## TaVO5 in P21/m, #11, (010) surface, slab thickness = 9.3 Å
rSCAN results
ionisation energy: 6.7 eV

## CuPt-type InAlP2, (11-20) surface, slab thickness = 4.0 Å
DFT-LDA results
ionisation energy: 5.8 eV

## YNbO4 (yttrium niobate) in P2/c, #13, (001) surface, slab thickness = 5.3 Å
DFT (PBE) results
ionisation energy: 7.2 eV

## BiSbSe2Te in R-3m, sheet, 3 layers
rVV10 results
ionisation energy: 5.3 eV

## alpha-PbO2-type tin dioxide in Pbcn, #60, (100) surface, slab thickness = 4.8 Å
PBE+rVV10L results
ionisation energy: 7.9 eV
experiment: SnO2 (rutile, P42/mnm): ionisation energy = 8.5 eV

## WSeTe in P-3m1, #164, freestanding sheet, 2 monolayers
DFT-LDA results
ionisation energy: 4.3 eV

## GaAlSb2 in R3m, #160, (11-20) surface, slab thickness = 4.3 Å
PBE+D3(BJ) results
ionisation energy: 4.9 eV

## SnGeSb4Te8 in Cm, #8, freestanding sheet, 1-layer slab
PBE+D3(BJ) results
remark: doubtful
ionisation energy: 5.0 eV

## wurtzite aluminum arsenide in P63mc, #186, (10-10) surface, slab thickness = 13.9 Å
rev-vdW-DF2 results
ionisation energy: 5.5 eV
experiment: AlAs (F-43m): ionisation energy = 6 eV

## rock-salt cesium bromide in Fm-3m, #225, (001) surface, slab thickness = 14.4 Å
r2SCAN meta-GGA results
ionisation energy: 5.9 eV
experiment: CsBr (Pm-3m): ionisation energy = 7.29 eV (photoelectric threshold)

## GeSSe, freestanding sheet
DFT (PBE) results
remark: doubtful
ionisation energy: 6.1 eV

## In2AlGaP4 in Cm, #8, (010) surface, slab thickness = 6.1 Å
DFT (PBE) results
ionisation energy: 5.4 eV

## H2Al2SO3, freestanding sheet
vdW-DF-C09 results
remark: doubtful
ionisation energy: 2.9 eV

## BaSrHfZrO6 in I-4, #82, (100) surface, slab thickness = 11.7 Å
revTPSS results
ionisation energy: 5.8 eV

## CaCuP in P63/mmc, (11-20) surface, 6.0 Å film
r2SCAN meta-GGA results
ionisation energy: 4.2 eV

## In3P2Sb in Imm2, #44, (010) surface, slab thickness = 12.9 Å
AM05 results
ionisation energy: 4.5 eV

## Ca2NH (calcium nitride hydride) in P-3m1, #164, (11-20) surface, slab thickness = 7.0 Å
DFT (PBE) results
ionisation energy: 2.4 eV

## MgGeN2 (magnesium germanium nitride) in P3m1, #156, (11-20) surface, slab thickness = 8.0 Å
HSE06@PBE results
ionisation energy: 5.8 eV

## Si2GeN4 in P21/m, #11, (010) surface, slab thickness = 5.9 Å
DFT-LDA results
ionisation energy: 6.3 eV

## La4N2Se3 in Pnnm, (100) surface, 10.8 Å film
DFT (PBEsol) results
ionisation energy: 4.3 eV

## GeSb2Te4 (GST124), V_Te^{×} (next to 3 Ge and 3 Sb) in a sheet, periodic cell with 28 atoms
PBE0@PBE results
remark: doubtful
ionisation energy: 5.7 eV

## AlBN2 in P3m1, #156, (11-20) surface, slab thickness = 4.3 Å
PBEsol+D3(BJ) results
ionisation energy: 5.0 eV

## ZrO2 in P42/nmc, (100) surface, 7.2 Å film
DFT-LDA results
ionisation energy: 6.2 eV

## MgGeO2 in Pnma, (001) surface, 15.1 Å film
DFT (PBEsol) results
ionisation energy: 5.3 eV

## MgSn2O5 in Cmcm, #63, (001) surface, slab thickness = 5.1 Å
PBE+D3(BJ) results
ionisation energy: 5.7 eV

## Hf3Zr2S10 in C2/m, #12, freestanding sheet, 1-layer slab
HSE06@PBE results
ionisation energy: 6.9 eV

## Na2CuInP2 in P-4m2, #115, (001) surface, slab thickness = 21.3 Å
HSE06 hybrid DFT results
ionisation energy: 2.6 eV

## Bi2SSeTe in R3m, #160, freestanding sheet, 1-layer slab
PBE+D3(BJ) results
remark: doubtful
ionisation energy: 5.9 eV

## GaAl2Sb3 in P3m1, #156, (11-20) surface, slab thickness = 8.7 Å
HSE06 hybrid DFT results
ionisation energy: 5.2 eV

## Cd2AsPSe6, neutral Se-on-Cd antisite (site 2 of 2) in a sheet, 30-atom cell
r2SCAN meta-GGA results
remark: doubtful
ionisation energy: 5.8 eV

## Al2O3 (alumina), (0001) slab, thickness ≈ 11 Å
HSE06@PBE results
ionisation energy: 7.9 eV

## SnBiSbTe4 in R3m, #160, freestanding sheet, 2 monolayers
HSEsol results
remark: doubtful
ionisation energy: 5.1 eV